DFT results

* CaNi2P2 (#139): r²SCAN computed Eg 0.00 eV
* Sr3Mg4Si4 (#71): OFR2 computed Eg 0.00 eV
* BaBe2N2 (I4/mcm): HSE computed Eg 2.33 eV
* Ca7ZnF16 (#225), no spin: PBE0 computed Eg 8.90 eV
* rhombohedral GeSe (R3m): HSE computed Eg 0.62 eV; vs observed: GeSe (Pnma): band gap = 1.2 eV (optical)
* Li2C2O2N8·4H2O (#2): r²SCAN+D4 computed Eg 3.51 eV
* ZnBe4Te5 (#82): HSE computed Eg 2.75 eV
* pyrochlore Y2Ti2O7: HSE computed Eg 4.55 eV
* CdSnP2 chalcopyrite: HSE computed Eg 1.15 eV; vs observed: band gap = 1.17 eV (chalcopyrite, direct, lowest interband transition A)
* Be4Te3Se (I-42m): HSE computed Eg 2.74 eV
* Sr4Bi2O (#139): r²SCAN+rVV10 computed Eg 1.22 eV
* Rb16Li7CuAl8H48 (#12): r²SCANh computed Eg 2.62 eV